{"compound": "GaAlO₃", "space_group": "#160", "system": "biaxially strained by +1.6% in the (11-20) plane", "method": "TASK", "theoretical bandgap [eV]": 4.62, "measured": "GaAlO3 (alloy, R-3c): band gap 6.45 eV (film, XPS energy-loss onset)"}
{"compound": "CoNiCuSn", "space_group": "#11", "system": "-1.5% [001] uniaxial strain", "method": "vdW-DF-cx", "magnetic moment per atom [μB per atom]": 0.30}
{"compound": "TaVSe₅", "space_group": "#107", "system": "1 GPa", "method": "DFT (LDA)", "electronic DOS in a window of about ±0.2 eV centered on the Fermi energy [states/eV per atom]": 0.658}
{"compound": "ordered Mg₀.₅Zn₀.₅Li₃", "space_group": "#123", "system": "keeping the MgAg₆Zn lattice", "method": "LDA (VWN)", "electronic DOS in a window of about ±0.2 eV centered on the Fermi energy [states/eV per atom]": 0.408}
{"compound": "CaCdZnSe3", "space_group": "P3m1", "method": "DFT-PBEsol", "enthalpy of formation [eV/atom]": -0.92}
{"compound": "ScBi₂FeO₆", "space_group": "#146", "method": "r2SCAN+rVV10", "remark": "not the ground state; doubtful", "conduction-band effective mass [m₀]": 3.60}
{"compound": "EuZnBr4", "space_group": "I41/a", "method": "PBE+U", "magnetic moment per atom [μB per atom]": 1.17}
{"compound": "Ba2TiMoO6", "space_group": "Fm-3m", "method": "DFT-PBEsol", "remark": "without LO-TO splitting", "ω_max(Γ) [cm^-1]": 705}
{"compound": "HfZr2TiO8", "space_group": "Pm", "system": "+1.2% shear strain between [010] and [100]", "method": "DFT-PBE", "remark": "doubtful", "largest Ti–ligand distance in the first coordination shell [Å]": 2.453}
{"compound": "CaPbTe2", "space_group": "P4/mmm", "system": "+0.8% biaxial strain in the (001) plane", "method": "optB88-vdW", "V/N [Å³ per atom]": 35.0}
{"compound": "VMoCo₂Si₂", "space_group": "#31", "method": "DFT-PBEsol", "electronic DOS in a window of about ±0.4 eV centered on the Fermi energy [states/eV per atom]": 0.737}
{"compound": "aluminium antimonide", "system": "+3% [001] uniaxial strain", "method": "DFT-PBEsol", "remark": "doubtful", "mean high-frequency relative permittivity": 12.18, "measured": "unstrained AlSb (cubic, F-43m): electronic permittivity 10"}
{"compound": "BaSrZrPbO₆", "space_group": "#47", "method": "rVV10+U", "remark": "without LO-TO splitting", "ω_max(Γ) [cm^-1]": 725}
{"compound": "HfWTi₃C₅", "space_group": "#160", "system": "+3% [0001] uniaxial strain", "method": "DFT-PBEsol", "mean transverse strain ε_trans [%]": -0.667}
{"compound": "cesium cadmium trichloride", "space_group": "#166", "method": "DFT-PBEsol", "enthalpy of formation [eV/atom]": -1.55, "measured": "CsCdCl3 (6-layer polytype, P63/mmc): formation enthalpy -873 kJ/mol (powder, 298.1 K, solution calorimetry)"}
{"compound": "OsMnO₄", "space_group": "#65", "method": "PET-OMat-S (machine-learned potential)", "remark": "doubtful: it relaxed to a cell whose proportions differ from the given one's by over 8%", "lowest optical-branch frequency at the BZ center (negative for an imaginary mode) [cm^-1]": 113.7}